First-principles data

With HSE06@PBE, we obtain for zinc-blende CdTe [F4̄3m, no. 216] (sheared by +3% between the [110] and [001] axes) a calculated smallest direct gap of 1.371 eV. Experiment gives unstrained CdTe (β, F-43m) a band gap of 1.44 eV (300 K).
Calculations on Hf9Mn4P [P63/mmc] with DFT-PBE yield a magnetization M of 0.19 μB per atom.
With DFT-PBE, we obtain for In3Ga2ScN6 [P3m1] a crystal density of 5.884 g/cm^3, a mean NN distance of 2.061 angstrom, a unit-cell parameter a of 3.455 angstrom, a unit cell dimension c of 16.73 angstrom and an average Sc-site bond length (4 nearest neighbors) of 2.102 angstrom.
With DFT-PBEsol, we obtain for RuIr₄Co₃ [P2, no. 3] (sheared by +6.75% between the [001] and [010] axes) a density of electronic states g(E) within roughly 0.2 eV on either side of the Fermi level of 1.289 states/eV per atom, a degree of spin polarisation around E_F of 1.85 %, a highest spin magnetic moment among all atomic sites of 1.189 μ_B, a strain energy E_s of 37.26 meV per atom and a shear stress of 13.75 GPa.
With MACE-MPA-0 (machine-learned potential), we obtain for MnB₂VO₆ [R3̄, no. 148] a min. optical phonon freq. at Γ (imag. as negative) of 163.3 1/cm.
Calculations on Li2AgHF2 [P-3m1] (+1.5% biaxial strain in the (0001) plane) with WC yield a strain energy E_s of 1.591 meV per atom and a mean in-plane stress (negative in compression) of 1.600 GPa.
With DFT-PBEsol, we obtain for CsTlSnF₆ [P3m1, no. 156] a heat of formation of -2.50 eV/atom.
Calculations on SnHf₃C₂Ge₂ [P3m1, no. 156] with PW91 yield a density of electronic states g(E) within roughly 0.2 eV on either side of the Fermi level of 0.450 states/eV per atom.
Calculations on Ni₃Cu₅ [P2/m, no. 10] (-1.5% isotropic strain within the (010) plane) with EAM (force field) yield a strain energy E_s of 4.796 meV per atom and a mean in-plane stress (negative in compression) of -4.484 GPa.
With TPSS, we obtain for In₂GaAl₂Sb₅ [R3m, no. 160] (remark: doubtful: so small a gap may close between the k-points) a calculated band gap of 0.06 eV.
Calculations on RbLiTa₂O₆ [Amm2, no. 38] (-2% isotropic strain within the (001) plane) with PET-MAD-S 1.6 (machine-learned potential) yield a strain energy E_s of 11.39 meV per atom and a mean in-plane stress (negative in compression) of -7.298 GPa.
Calculations on alpha-MnSO₄ (+2.4% [010] uniaxial strain) with DFT-PBE yield a unit-cell parameter a of 5.296 angstrom, a b lattice parameter of 8.373 angstrom, a unit cell dimension c of 6.884 angstrom, a crystal density of 3.285 g/cm^3, a mean NN distance of 1.593 angstrom and a minimum first-shell coordination distance d_min of S of 1.473 angstrom. Experiment gives MnSO4 (Cmcm) a = 5.267, b = 8.046, c = 6.848 Å (diffraction, on the paper's own axes). Experiment gives unstrained MnSO4 (α, Cmcm) a density of 3.47 g/cm³ (X-ray density, from lattice constants).
Calculations on Ag₂Cu₂PF [P4mm, no. 99] (at 5 gigapascals) with PBE+rVV10L yield a density of electronic states g(E) within roughly 0.2 eV on either side of the Fermi level of 0.214 states/eV per atom.
With DFT (r2SCAN), we obtain for In₃GaP₄ [Cmmm, no. 65] a density of electronic states g(E) within roughly 0.2 eV on either side of the Fermi level of 0.494 states/eV per atom.
With WC, we obtain for an isolated sheet of WS₂ a valence band maximum below the vacuum level of 5.75 eV.
With DFT-PBE, we obtain for ZrSi₂N₄ [Pm, no. 6] (+1% [100] uniaxial strain) a calculated band gap of 2.12 eV.